| formula | space group | case | theory | remark | maximum zone-center phonon frequency (no LO-TO splitting) [cm⁻¹] | experiment |
|---|---|---|---|---|---|---|
| Sc2Cd2CP2 | P-6m2, #187 | - | PET-OMAD-S (machine-learned potential) | without LO-TO splitting | 611 | - |
| ThRh3 | Pm-3m, #221 | - | r2SCAN | without LO-TO splitting | 172 | - |
| Mg2ZnO3 | I4/mmm, #139 | +1.6% uniaxial strain along [100] | rigid-ion Morse (force field) | without LO-TO splitting | 654 | - |
| Ca2ZrTiO6 | P4mm | - | PBEsol | without LO-TO splitting | 822 | - |
| ordered Ba0.5Sr0.5Pd2Bi2 | C2/m, #12 | - | PET-OMAD-S (machine-learned potential) | without LO-TO splitting | 170 | - |
| HfZr2SiO8 | P-4m2, #115 | - | PBE | without LO-TO splitting | 711 | - |
| CuAu-ordered CuInS2 | P-4m2 | +2% uniaxial strain along [100] | PET-OMAD-S (machine-learned potential) | without LO-TO splitting | 296 | unstrained CuInS2 (I-42d): highest zone-centre phonon = 328 cm⁻¹ (infrared spectroscopy) |
| Cs2HgSe | Fm-3m, #225 | - | PBEsol | without LO-TO splitting | 80 | - |